First-principles data

compound, symmetry, case, functional, remark, result, experiment
trigonal Ge3Si2C(11-20) surface, #156, 9.2 Å film, r²SCAN, doubtful: the gap is so narrow that the bands may be crossed or inverted, theoretical band gap 0.1 eV, -
orthorhombic Pt5Sn, #65, "neutral vacant Sn site (Va_{Sn}), 36-atom cell, Sn-rich", r2SCAN+SOC, doubtful: it includes the strain energy of another functional's geometry, formation energy 2.1 eV, -
La4AgAl, P4/mmm, "(110) surface, 5.4 Å film", HSE, -, work function 3.1 eV, -
orthorhombic SrGeF6, #71, -, HSE, -, volume 19 Å³ per atom, -
alpha-SrTa2O6, -, "Hf dopant on a Sr site (Hf_{Sr}), 1 in 4", B3PW91, -, theoretical gap between filled and empty levels 0.000 eV, -
YSc4AlN6, Pm, -, r²SCAN, -, lattice constant a 4.550 Å; lattice constant b 4.556 Å; lattice constant c 7.073 Å, -
Pd6ZnSi, I4/mmm, "(100) surface, 4.0 Å film", r²SCAN, doubtful, density of states within about 0.2 eV of the Fermi level 0.471 states/eV per atom, -
Pd4Sn, Fdd2, -, r²SCAN, -, density of states within about 0.2 eV of the Fermi level 0.478 states/eV per atom, -
W10GeSi5, C2, "Ga substituting for Si (next to 2 Ge and 8 W), 1 in 10", GGA-PBEsol, -, substitution energy 0.5 eV, -
rhombohedral YAu4Zn3, #166, "Zr dopant on an Y site (Zr_{Y}), 1 in 4", HSE, -, density of states within about 0.4 eV of the Fermi level 0.324 states/eV per atom, -
monoclinic Fe2Co3Pd2, #12, -, PBEsol+DMFT, -, largest lasting moment of a d shell in the paramagnet 2.291 μB; largest instantaneous moment of a d shell 2.634 μB, -
monoclinic InGa6P3Sb4, #8, -, r²SCAN, -, lattice constant a 7.229 Å; lattice constant b 4.173 Å; lattice constant c 24.13 Å, -
Cu2NiGeS4, Fmm2, -, GGA-PBEsol, doubtful, net magnetic moment 0.1 μB per atom, -
MnAu3, -, "film, in (100) orientation,, about 8 Å thick, with Pd for the outermost Au", r²SCAN, -, work function 4.5 eV, -
orthorhombic Zn2NBr, #33, "C dopant on a N site (C_{N}), 1 in 8", DFT-LDA, doubtful, theoretical widest gap near the Fermi level 0.974 eV, undoped Zn2NBr (Pna21): band gap 3.28 eV
WMoSe4, P-6m2, "Nb substituting for W, 1 in 4", r2SCAN+rVV10, -, lattice constant a 3.335 Å; lattice constant c 12.88 Å; mean distance from the doped site to its 6 nearest neighbours 2.564 Å; change in volume per atom 0.016 %, -